Simulation summary

At the DFT (PBEsol) level, SrBiO2I (Cmcm, orthorhombic) shows a V/N of 23 Å³ per atom. Experimentally, it has a volume of 22.80 Å³/atom (diffraction).

At the rev-vdW-DF2 level, HfSi5N8 (I-4, tetragonal) shows a calculated smallest direct gap of 3.581 eV.

According to DFT (LDA), TiSnS3Se (P3m1, trigonal) has a compression modulus of 44 GPa.

At the DFT (PBEsol) level, Nb2AlC MAX phase (P63/mmc, hexagonal) (-0.8% biaxial strain in the (11-20) plane) shows a unit-cell parameter a of 3.076 Å, a cell length c of 13.73 Å, a calculated density of 6.592 g/cm^3, an avg. NN distance rNN of 2.326 Å, a shortest bond length from C to its first coordination sphere of 2.157 Å and a d_max from C to its first coordination shell of 2.168 Å. In experiments on unstrained Nb2AlC (MAX phase, P63/mmc), a = 3.1, c = 13.8 Å. In experiments on unstrained Nb2AlC (P63/mmc), the density is 6.34 g/cm³ (polycrystal).

At the DFT (PBE) level, Laves phase RbBi2 (+2% biaxial strain in the (001) plane, other dimensions held) shows an E_strain of 4.833 meV atom⁻¹ and a direction-averaged in-plane stress σip (positive for tension) of 1.073 GPa.

According to PET-MAD-S 1.6 (machine-learned potential), Nb2CuAl (Pmmm, orthorhombic) (+2% biaxial strain in the (001) plane) has a lowest zone-center optical phonon frequency (negative if imaginary) of 28.36 cm⁻¹.

At the DFT (PBEsol) level, Cd2InPO2 (I4/mmm, tetragonal) shows a calculated density of 6.466 g/cm^3, an avg. NN distance rNN of 2.315 Å, a unit-cell parameter a of 4.207 Å, a cell length c of 11.68 Å and a mean bond length between the Cd site and its 4 nearest neighbours of 2.243 Å.

According to DFT (PBEsol), ordered Cd0.25Zn0.75O (P3m1, trigonal) has a lowest zone-center optical phonon frequency (negative if imaginary) of 43.38 cm⁻¹.

At the mBJ level, calcite-type GaBO3 (R-3c) (+3% biaxial strain in the (10-10) plane) (remark: doubtful) shows a hole conductivity effective mass (directional harmonic mean) of 1.792 m_e.

At the DFT (r2SCAN) level, HgZn2SeTe2 (P3m1, trigonal) (+4.5% biaxial strain in the (10-10) plane) shows a calculated smallest direct gap of 0.183 eV.

According to DFT (PBE), SnPTe3 (P21/c, monoclinic) has an electron band mass of 0.35 m_e.

According to GFN1-xTB (tight binding), CoNiSi2 (P4/mmm, tetragonal) (-3.6% biaxial strain in the (100) plane) has an E_strain of -2.827 meV atom⁻¹ and a direction-averaged in-plane stress σip (positive for tension) of 0.578 GPa.